r²SCAN+SOC gives AlIn$_2$LuS$_6$ (R3) a computed smallest direct gap of 2.063 eV.

PET-MAD-S 1.6 (machine-learned potential) predicts that Pt3CuAl2 (P3m1) (+3.6% biaxial strain in the (0001) plane) has a ΔE vs. the undeformed cell of 30.27 meV atom⁻¹ and an average of the two in-plane principal stresses (tension taken as positive) of 8.187 GPa.

PBEsol gives C$_6$HfTa$_4$V (P$\bar{3}$m1) (remark: without LO-TO splitting) a highest phonon wavenumber at q = 0 (without LO–TO splitting) of 705 1/cm.

PET-MAD-S 1.6 (machine-learned potential) gives SnVZr (P4/nmm) a C$_{44}$ of 60.61 GPa and a ν (Hill average) of 0.352.

HSE06 gives AlGa (Cm) a mean atomic volume of 22.4 Å^3/atom.

HSE06 predicts that Cd$_2$Se$_3$TeZn$_2$ (Pm) (+2.25% [001]/[010] shear strain) has a computed smallest direct gap of 1.625 eV, a ΔE vs. the undeformed cell of 0.840 meV atom⁻¹ and a shear stress component of 0.435 GPa.

r²SCAN predicts that AlCaGa$_3$O$_7$ (P1) (uniaxial strain ε = +1% along [010]) has a lowest zone-centre optic mode frequency (negative when imaginary) of 87.08 1/cm.

PBEsol predicts that TiPt2Ni (P4/mmm) (on the lattice of ZrPt2Ni) has a lowest zone-centre optic mode frequency (negative when imaginary) of 63.68 1/cm.

LDA gives ScInN2 (R-3m) a mean atomic volume of 11.6 Å^3/atom.

HSE06 gives LaNiSi$_2$ (R$\bar{3}$m) a lowest zone-centre optic mode frequency (negative when imaginary) of 139.7 1/cm.

r²SCAN gives D03 Fe$_3$Ga (at 4 gigapascals) a mean density of states in a window of roughly ±0.2 eV centred on E$_F$ of 0.940 states/eV per atom, an avg. Fermi velocity v$_F$ of 2.943 10⁵ m/s, a spin polarisation in the vicinity of the Fermi level of -64.90 % and a maximum spin magnetic moment on a single atom of 2.681 μB. In experiments on Fe3Ga (Fm-3m) at ambient pressure, the ordered moment is 2.5 μB (for Fe).

PBEsol predicts that BaNi2Sn2O7 (I4/mmm) (remark: not the ground state) has a C$_{13}$ of 90.90 GPa, a C$_{33}$ of 256.3 GPa, a C$_{44}$ of 66.33 GPa, a maximum spin magnetic moment on a single atom of 1.505 μB, a ν (Hill average) of 0.287 and a longitudinal wave velocity of the polycrystalline aggregate of 6.114 km/s.